{"compound": "carbon (C)", "system": "substitutional Li dopant in a sheet, 1 in every 32 substituted", "method": "PBE", "remark": "doubtful: the moment doesn't fit the electron count, so bands are partly filled on this k-mesh", "net spin moment of the cell [μB]": 2.556, "largest spin moment on one atom [μB]": 0.374}
{"compound": "(10-10)-oriented 2H-gallium arsenide surface", "system": "thickness t = 6.9 Å", "measured": "GaAs (phase not stated): ionisation energy = 5.47 eV (photothreshold)", "method": "HSE06@PBE", "ionization energy [eV]": 5.3}
{"compound": "BiSb3Se6", "system": "neutral Bi-on-Sb antisite (site 1 of 3) in a sheet, 20-atom cell", "method": "r²SCAN", "electron affinity [eV]": 4.8}
{"compound": "Sc2InAl3N6", "space_group": "P3m1", "method": "PBE", "volume [Å³ per atom]": 13}
{"compound": "Mo6SbS8", "space_group": "R-3", "system": "neutral Sb-on-S antisite (next to 3 Mo and 1 Sb), 30-atom supercell, referenced to the pure elements", "method": "PBE", "remark": "doubtful: it includes the strain energy of another functional's geometry", "formation energy [eV]": 3.5}
{"compound": "wurtzite ZnO", "space_group": "P63mc", "system": "(10-10) surface, 14.2 Å film", "measured": "electron affinity = 4.6 eV (single crystal, (10-10) face, sputtered and annealed, extrapolated to time zero after annealing, ARUPS)", "method": "LDA", "electron affinity [eV]": 5.4}
{"compound": "sphalerite-type cadmium selenide", "system": "neutral Se-on-Cd antisite, supercell of 32 atoms, under selenium-rich conditions", "method": "PBE", "formation energy [eV]": 1.3}
{"compound": "VSnSe4", "space_group": "P2/m", "system": "2D sheet, number of layers: 1", "method": "PBE+D3(BJ)", "work function [eV]": 5.4}
{"compound": "(110)-oriented NiCoAl surface", "space_group": "F-43m", "system": "thickness t = 9.7 Å", "method": "revPBE", "density of states within about 0.2 eV of the Fermi level [states/eV per atom]": 1.357, "spin polarisation near the Fermi level [%]": -68.80, "largest spin moment on one atom [μB]": 1.367}
{"compound": "CoFe", "system": "(100)-oriented film, ~8 Å thick, outermost Fe replaced by Ru", "method": "LDA", "largest spin moment on one atom [μB]": 2.648}
{"compound": "(010)-oriented ordered Ba0.5Sr0.5Rh2Ge2 surface", "space_group": "C2/m", "system": "thickness t = 6.3 Å", "method": "PBE", "remark": "doubtful", "density of states within about 0.2 eV of the Fermi level [states/eV per atom]": 0.511}
{"compound": "(11-20)-oriented ordered Cd0.4Zn0.6S0.6Te0.4 surface", "space_group": "R3m", "system": "thickness t = 4.2 Å", "method": "r²SCAN+D4", "remark": "doubtful: it includes the strain energy of another functional's geometry", "surface energy [J/m²]": 0.3}
{"compound": "(10-10)-oriented CdZn2Se3 surface", "space_group": "P63mc", "system": "thickness t = 7.1 Å", "method": "PBEsol", "ionization energy [eV]": 5.6}
{"compound": "FeCoNi", "space_group": "Imm2", "measured": "FeCoNi (alloy, Fm-3m): bulk modulus = 177 GPa (from single-crystal sound velocities)", "method": "EAM (force field)", "bulk modulus [GPa]": 155}
{"compound": "rock-salt TaC", "space_group": "Fm-3m", "measured": "bulk modulus = 283 GPa (rock salt, single crystal, from measured single-crystal elastic constants)", "method": "r²SCAN", "bulk modulus [GPa]": 340}
{"compound": "BaAl2", "space_group": "Fd-3m", "system": "neutral Al vacancy, 24-atom supercell", "method": "LDA", "density of states within about 0.4 eV of the Fermi level [states/eV per atom]": 0.545}